DFT results

Task: estimate the PBE+D4 result for a two-dimensional (2D) nanosheet of InTe (remark: without LO-TO splitting).
Answer: highest Γ-point phonon frequency 205 cm⁻¹

Task: estimate the MACE-MPA-0 (machine-learned potential) result for orthorhombic GaTaO4 (Pmc21, no. 26) (remark: without LO-TO splitting).
Answer: highest Γ-point phonon frequency 756 cm⁻¹

Q: What does PET-OMat-S+D3(BJ) (machine-learned potential) give for InGaPAs (P3m1) (+1% biaxial strain in the (11-20) plane, other dimensions held) (remark: without LO-TO splitting)?
A: The highest Γ-point phonon frequency is 328 cm⁻¹.

Q: What does PET-OMat-S (machine-learned potential) give for orthorhombic TaTiSi2 (Pmmm, no. 47) (keeping the ZrTiSi2 lattice) (remark: without LO-TO splitting)?
A: The highest Γ-point phonon frequency is 323 cm⁻¹.

Task: estimate the DFT-LDA result for rhombohedral ordered In0.5Ga0.5S (R3m, no. 160) (remark: without LO-TO splitting).
Answer: highest Γ-point phonon frequency 335 cm⁻¹

In experiments on MgO (rocksalt, Fm-3m), the highest zone-centre phonon is 396 cm⁻¹ (single crystal, 300 K, infrared spectroscopic ellipsometry).
Q: What does rigid-ion Morse (force field) give for h-BN-type MgO (remark: without LO-TO splitting)?
A: The highest Γ-point phonon frequency is 616 cm⁻¹.

Task: estimate the DFT (PBEsol) result for tetragonal ordered In0.5Al0.5P (P-4m2, no. 115) (remark: without LO-TO splitting).
Answer: highest Γ-point phonon frequency 413 cm⁻¹

Task: estimate the MACE-MPA-0 (machine-learned potential) result for trigonal Cd2PI (P3m1, no. 156) (uniaxial ε_[11-20] = +3%, ε⊥ = 0) (remark: without LO-TO splitting).
Answer: highest Γ-point phonon frequency 292 cm⁻¹

Task: estimate the DFT (PBE) result for CoPt (Pm-3m) (remark: without LO-TO splitting).
Answer: highest Γ-point phonon frequency 195 cm⁻¹

Measurements on In2S3 (tetragonal defect spinel, I41/amd) find a highest zone-centre phonon of 367 cm⁻¹ (Raman scattering).
Q: What does DFT-LDA give for epsilon-In2S3 (remark: without LO-TO splitting)?
A: The highest Γ-point phonon frequency is 345 cm⁻¹.

Task: estimate the MACE-MPA-0 (machine-learned potential) result for cubic ThNi2 (Fd-3m, no. 227) (remark: without LO-TO splitting).
Answer: highest Γ-point phonon frequency 192 cm⁻¹

Task: estimate the DFT (PBEsol) result for monoclinic ordered Ge1.5Si1.5N4 (C2, no. 5) (uniaxial ε_[001] = +2.4%, ε⊥ = 0) (remark: without LO-TO splitting).
Answer: highest Γ-point phonon frequency 881 cm⁻¹